{"compound": "Pt2NiSi4", "space_group": "R-3m", "system": "(11-20) surface, 3.8 Å film", "method": "SevenNet-0 (machine-learned potential)", "surface energy [J/m2]": 0.96}
{"compound": "orthorhombic scandium nickel silicide (ScNiSi)", "space_group": "#74", "experimental value": "ScNiSi (Pnma): volume 14.81 Å³/atom (diffraction)", "method": "PET-OMat-S (machine-learned potential)", "volume [Å³/atom]": 14.2}
{"compound": "tetragonal silver copper tin telluride (Ag₂CuSnTe₄)", "space_group": "#121", "system": "(100) facet, film 12.2 angstroms in thickness", "method": "BEEF-vdW", "remark": "doubtful: it includes the strain energy of another functional's geometry", "surface energy [J/m2]": 0.38}
{"compound": "vacancy-ordered double perovskite rubidium hexachlorozirconate", "system": "(111) facet, film 5.8 angstroms in thickness", "method": "PBEsol", "ionization energy [eV]": 6.98}
{"compound": "trigonal rubidium cadmium indium chloride (RbCdInCl₆)", "space_group": "#149", "method": "PBEsol", "mean electron mass [m_e]": 0.61}
{"compound": "monoclinic WReS₃Se", "space_group": "#8", "system": "sheet, 3-layer", "method": "r2SCAN+D3(BJ)", "theoretical band gap [eV]": 0.00}
{"compound": "Al5Si", "space_group": "P31m", "system": "Ga substituting for Si, 1 in 12", "method": "HSE06", "density of states within about 0.4 eV of the Fermi level [states/eV per atom]": 0.385}
{"compound": "Mn5Rh", "space_group": "P-62m", "system": "(10-10) surface, 11.3 Å film", "method": "HSE06", "work function [eV]": 4.46}
{"compound": "monoclinic Ti₄Zn₂Al₃Ga₃ intermetallic", "space_group": "#8", "method": "HSE12s", "volume [Å³/atom]": 15.4}
{"compound": "tetragonal Nb₄Ru₄C₃N", "space_group": "#107", "method": "PBEsol", "theoretical band gap [eV]": 0.00}
{"compound": "tetragonal magnesium lanthanum nitride (MgLa₂N₂)", "space_group": "#139", "method": "r2SCAN", "lattice constant a [Å]": 3.765, "lattice constant c [Å]": 13.77, "density [g/cm³]": 5.621, "mean distance to the nearest neighbour [Å]": 2.320, "shortest distance between two atoms [Å]": 2.223}
{"compound": "hexagonal TaMo₂CN₂", "space_group": "#187", "method": "rMS-RPBEl", "density of states within about 0.4 eV of the Fermi level [states/eV per atom]": 0.304}
{"compound": "NaAlPo2", "space_group": "I4/mcm", "system": "(101) surface, 5.3 Å film", "method": "mBEEF", "electron affinity [eV]": 3.01}
{"compound": "IrRh8", "space_group": "I4/mmm", "system": "(001) surface, 3.8 Å film", "method": "PBEsol", "density of states within about 0.2 eV of the Fermi level [states/eV per atom]": 2.180}
{"compound": "tetragonal Mg₃TiNi₄ intermetallic", "space_group": "#123", "system": "iron substitutional on nickel (9-fold site), 1 of 16 replaced", "method": "r2SCAN", "remark": "doubtful", "substitution energy [eV]": 0.82}
{"compound": "BaGaAl", "space_group": "P4/nmm", "system": "(100) surface, 6.7 Å film", "method": "HSE06", "theoretical band gap [eV]": 0.00}
{"compound": "trigonal potassium lead tin arsenide (K₂PbSnAs₂)", "space_group": "#156", "method": "r2SCAN", "mean electron mass [m_e]": 0.15}
{"compound": "monoclinic Mg₅Rh₆Sn intermetallic", "space_group": "#12", "system": "neutral interstitial carbon atom, cell size N_atoms = 36", "method": "GAM", "density of states within about 0.4 eV of the Fermi level [states/eV per atom]": 0.364}
{"compound": "tetragonal PrZnSbO", "space_group": "#129", "system": "(100) facet, film 6.1 angstroms in thickness", "method": "PBEsol", "mean distance to the nearest neighbour [Å]": 2.416, "distance between the film's outermost nuclei [Å]": 4.774, "shortest distance between two atoms [Å]": 2.189}
{"compound": "orthorhombic TiIr₂ intermetallic", "space_group": "#65", "method": "PBEsol", "volume [Å³/atom]": 14.3}
{"compound": "VNi5", "space_group": "Cmmm", "method": "PBEsol", "elastic Debye temperature [K]": 522.1}
{"compound": "tetragonal barium lutetium oxide (Ba₃Lu₂O₆)", "space_group": "#139", "system": "(101) facet, film 12.6 angstroms in thickness", "method": "PBEsol", "electron affinity [eV]": 1.37}
{"compound": "orthorhombic Pd₆Al₅ intermetallic", "space_group": "#71", "method": "r2SCAN+rVV10+SOC", "theoretical band gap [eV]": 0.00}
{"compound": "CaZn11", "space_group": "I41/amd", "system": "Mg substituting for Zn (site 1 of 3), 1 in 22", "method": "r2SCAN-L", "density of states within about 0.4 eV of the Fermi level [states/eV per atom]": 0.205}
{"compound": "tetragonal iron cobalt boride (Fe₂CoB₂)", "space_group": "#127", "system": "(101) facet, film 3.8 angstroms in thickness", "method": "PBEsol+SOC", "net moment [μB/atom]": 0.97}
{"compound": "tetragonal yttrium scandium indium nitride (Y₃Sc₂InN₆)", "space_group": "#99", "system": "neutral scandium-on-yttrium antisite defect (site 1 of 3), 48-site supercell, all Δμ = 0 relative to the elemental phases", "method": "PET-OMat-S (machine-learned potential)", "defect formation energy [eV]": -0.26}
{"compound": "cubic MnCo₂Sn intermetallic", "space_group": "#225", "system": "platinum substitutional on tin, 1 of 8 replaced", "method": "r2SCAN", "lattice constant a [Å]": 5.958, "mean distance from the doped site to its 8 nearest neighbours [Å]": 2.513, "change in volume per atom [%]": 0.394}
{"compound": "monoclinic Ti₂Mo₆CN₃", "space_group": "#5", "system": "phosphorus substitutional on nitrogen (next to 6 Mo), 1 of 9 replaced", "method": "HSEsol", "density of states within about 0.4 eV of the Fermi level [states/eV per atom]": 0.375}
{"compound": "tetragonal neodymium cobalt silicide (NdCoSi₃)", "space_group": "#107", "system": "gadolinium substitutional on neodymium, 1 of 5 replaced", "method": "PBEsol", "substitution energy [eV]": -0.04}
{"compound": "monoclinic NiCu₅ intermetallic", "space_group": "#12", "system": "(100) facet, film 11.3 angstroms in thickness", "method": "LDA", "remark": "doubtful: it includes the strain energy of another functional's geometry", "surface energy [J/m2]": 2.57}
{"compound": "tetragonal Ba₂Y₂Ge₂O", "space_group": "#139", "system": "(100) facet, film 4.6 angstroms in thickness", "method": "HISS", "remark": "doubtful: it includes the strain energy of another functional's geometry", "surface energy [J/m2]": 0.80}
{"compound": "rhombohedral In₂S₂Se", "space_group": "#166", "system": "sheet, 2-layer", "method": "HSEsol", "remark": "doubtful: the cells may differ in a second way, such as a distortion that only some of them made, so their differences needn't come from the stated change", "theoretical smallest direct gap [eV]": 1.917, "hole mass (harmonic mean over directions) [m_e]": 0.465}